| compound | space group | measured | functional | compression modulus [GPa] |
|---|---|---|---|---|
| beta-palladium hydride | - | bulk modulus 130 GPa (298 K, DAC XRD compression) | HSE06+D3 | 215 |
| cadmium silicon phosphide chalcopyrite | - | bulk modulus 97 GPa (chalcopyrite) | r2SCAN+D3 | 86 |
| chalcopyrite zinc tin phosphide | - | bulk modulus 69.4 GPa (chalcopyrite, 298 K) | revPBE | 61 |
| sodium nitrite (NaNO₂) | #44 | bulk modulus 21.9 GPa (single crystal, X-ray diffraction in a diamond anvil cell) | LDA | 35 |
| cubic aluminum antimonide | - | bulk modulus 58.2 GPa (zincblende) | RPBE | 46 |
| PbFeO(BO₃) | #62 | - | r2SCAN+D3 | 73 |
| wurtzite InN | P63mc | bulk modulus 144 GPa (wurtzite, X-ray diffraction) | PBE | 122 |
| cobalt triantimonide skutterudite | - | bulk modulus 82 GPa (skutterudite, 298 K, 95% dense) | LAK | 73 |